Simulation summary

chalcopyrite ZnSiAs2 (I-42d)
functional: r²SCAN
frequency of the lowest Γ-point optical mode (negative values denote imaginary frequencies): 81.22 1/cm
one-third of the trace of the high-frequency dielectric tensor: 10.99
n_∞ (orientational average): 3.315
experiment: electronic permittivity = 10.308 (in the basal plane), refractive index = 3.1 (experimental value quoted from a compilation)

LuAgSSe (R-3m)
functional: HSE
E_f: -1.37 eV/atom

Sn3PbTe4 (Pm-3m)
functional: SG4
PbTe–SnTe mixing energy (Fm-3m endmembers as reference): 6.244 meV per atom

half-Heusler TiNiSb
functional: MS2
volume per atom: 16.9 A^3/atom
experiment: volume = 16.92 Å³/atom (diffraction)